Calculated properties

* Pt2In3 (space group P-3m1), -3% uniaxial strain along [0001]: vdW-DF-cx average volume per atom 20.2 A^3/atom
* wurtzite CdS (space group P63mc), +2% biaxial strain in the (10-10) plane, other dimensions held: DFT (PBEsol) (remark: without LO-TO splitting) ω_max(Γ) 278 cm⁻¹ [expt.: CdS (F-43m): highest zone-centre phonon = 246 cm⁻¹ (film, 4.1 nm, 100 K, in situ resonant Raman)]
* Eu3SnZnTe5 (space group R3m): DFT (PBEsol) average volume per atom 30.5 A^3/atom
* ScHSSe (space group Cmc21), +2% biaxial strain in the (010) plane: HSEsol calculated energy band gap 1.97 eV
* Co2PdSe4 (space group P-1), C2/m order: HSEsol D(E) averaged from about 0.4 eV below to about 0.4 eV above EF 0.303 states/eV per atom
* ordered Zn0.5Hg0.5Se (space group P-4m2): PBEsol+D3(BJ) average volume per atom 24.6 A^3/atom
* SrMn3O4 (space group Cmmm): r²SCAN-L net magnetic moment μ 1.38 μB/atom
* Ag5PO4Se (space group P4/nmm): MACE-MPA-0 (machine-learned potential) average volume per atom 16.4 A^3/atom